DFT results

With PBEsol, we obtain for Mg2Zn2S3Se [P1] (P1 order with 50% unlike pairs) a ΔH_f of -1.06 eV/atom.
With PBE, we obtain for Sr2CaTi2O7 [I4mm] (+0.75% biaxial strain in the (100) plane) a volume per atom of 13.0 A^3/atom.
Calculations on CoZrO3 [R3c] with SevenNet-0 (machine-learned potential) yield a Voigt–Reuss–Hill shear modulus of 50.00 GPa, an aggregate Young's modulus Y (VRH) of 134.6 GPa, a C11 of 219.2 GPa, a C12 of 124.2 GPa, a C13 of 111.3 GPa and a C33 of 186.2 GPa.
With SevenNet-l3i5 (machine-learned potential), we obtain for TiMo2AlCo8 [P3m1] a ΔH_f of -0.20 eV/atom.
Calculations on Co2Ni2GeSi3 [Pm] with r2SCAN yield a density of states within about 0.2 eV of the Fermi energy of 0.333 states/eV per atom.
Calculations on NiPt [P-6m2] (+3.6% uniaxial deformation along [0001]) with vdW-DF-C09 yield a volume per atom of 13.4 A^3/atom.
With PBE0, we obtain for Ta2NbPO10 [Amm2] a calculated lowest direct band-gap energy E_dir of 5.595 eV.
With PBEsol, we obtain for InGa3AlP5 [R3m] ((0001) in-plane biaxial strain of +2.25%) a minimum optical phonon frequency ω_min at the Γ point (imaginary modes negative) of 47.59 1/cm.
Calculations on Cs2TiWCl6 [P-3m1] with PBEsol yield a volume per atom of 25.8 A^3/atom.
With PBEsol, we obtain for ordered In0.75Ga0.25As [P-43m] (with the lattice vectors of In3GaSb4) a mean NN distance of 2.734 Å and an average nearest-neighbor distance at the 4-coordinate As site of 2.782 Å.
With r2SCAN, we obtain for TiPtSi [Pnma] ((100) in-plane biaxial strain of -2.4%) a cell length a of 6.502 Å, a cell length b of 3.706 Å, a cell parameter along the c axis of 7.173 Å, a calculated density of 10.42 g/cc, a mean NN distance of 2.435 Å and a shortest Ti–X distance (X in the first shell) of 2.609 Å. In experiments on TiPtSi (Pnma), a = 6.335, b = 3.801, c = 7.336 Å (powder XRD, on the paper's own axes).
With PBE, we obtain for NiCu2Zn [P4/mmm] a volume per atom of 12.1 A^3/atom. Experiment gives NiCu2Zn (P4/mmm) a volume of 12.01 Å³/atom (diffraction).
With r2SCAN+D3(BJ), we obtain for AlB7N8 [P-6m2] (at p = 2 GPa) a calculated lowest direct band-gap energy E_dir of 3.059 eV.
Calculations on a freestanding sheet of MoSSe (in-plane ε_xx = ε_yy = +1%) with vdW-DF-cx yield a m_e* of 0.52 m_0.
Calculations on Mo2Ga3 [P4/m] (with the lattice vectors of Ta2Ga3) with r2SCAN yield a density of states within about 0.2 eV of the Fermi energy of 0.809 states/eV per atom.
With PBE, we obtain for SrFeCO2 [P4/mmm] (-0.75% uniaxial strain along [001]) an average strain perpendicular to the loading direction of 0.151 %.
Calculations on indium phosphide [R-3m] with PBE yield a Voigt–Reuss–Hill shear modulus of 29.87 GPa, an aggregate Young's modulus Y (VRH) of 75.17 GPa, a C11 of 93.79 GPa, a C12 of 31.28 GPa and a C13 of 22.38 GPa. When InP (F-43m) is measured, the shear modulus is 34 GPa. When InP (zincblende, F-43m) is measured, the Young's modulus is 92 GPa (single crystal, 300 K, any direction within (111) plane, derived from measured elastic constants, ultrasound velocity).
Calculations on cesium lead iodide [Pnma] with PET-OMAD-S+D3(BJ) (machine-learned potential) yield a ΔH_f of -1.34 eV/atom. Experiment gives it a formation enthalpy of -538.9 kJ/mol (solution calorimetry in DMSO).
With PBE, we obtain for Ba6Mg14NiCu8 [Fm-3m] a volume per atom of 23.8 A^3/atom.
Calculations on zinc germanium nitride [P-6m2] (with the lattice vectors of ZnSiN2) with PBE+D3(BJ) yield a density of states within about 0.2 eV of the Fermi energy of 0.282 states/eV per atom and a Fermi-surface average of v_F of 4.179 10⁵ m/s.
Calculations on YSbTe4 [P-6m2] (at 1.5 GPa) with rev-vdW-DF2 yield a calculated bandgap energy of 0.00 eV.
With PBEsol, we obtain for Ti2PdNiSi4 [Pm] (+2.4% uniaxial deformation along [001]) a density of states within about 0.2 eV of the Fermi energy of 0.494 states/eV per atom, a strain energy of 2.477 meV per atom and an applied uniaxial stress (σ > 0 for tension) of 2.196 GPa.
Calculations on Mg3PdCu8 [P-4m2] with PBEsol yield a cell length a of 4.829 Å, a cell parameter along the c axis of 6.938 Å, a calculated density of 7.059 g/cc and a mean NN distance of 2.536 Å.
Calculations on SnGe2Te3 [P3m1] with PBEsol yield a ΔH_f of -0.16 eV/atom.
Calculations on Cd2HgZn2S5 [Cm] with PBE yield a calculated lowest direct band-gap energy E_dir of 0.899 eV.
Calculations on B2 cesium iodide with GW (G0W0 from LDA) yield a calculated bandgap energy of 5.46 eV. In the lab, it shows a band gap of 6.2 eV.
Calculations on Nb2CSb MAX phase with MACE-MPA-0 (machine-learned potential) yield a minimum optical phonon frequency ω_min at the Γ point (imaginary modes negative) of 68.97 1/cm.
With PBE, we obtain for ordered CoGe0.25Si0.75 [R3] a volume per atom of 11.3 A^3/atom.
With rev-vdW-DF2, we obtain for CrTaS4 [P-6m2] ((0001) in-plane biaxial strain of +3%) a volume per atom of 18.6 A^3/atom.
With rSCAN, we obtain for rock-salt tantalum carbide [Fm-3m] a density of states within about 0.2 eV of the Fermi energy of 0.302 states/eV per atom and a Fermi-surface average of v_F of 10.00 10⁵ m/s.
Calculations on a freestanding sheet of ordered Mg0.5Cd0.5Cl2 with PBEsol yield a minimum optical phonon frequency ω_min at the Γ point (imaginary modes negative) of 70.25 1/cm.
Calculations on MgTm2Ni2 [P4/mbm] with PBE yield a volume per atom of 19.4 A^3/atom.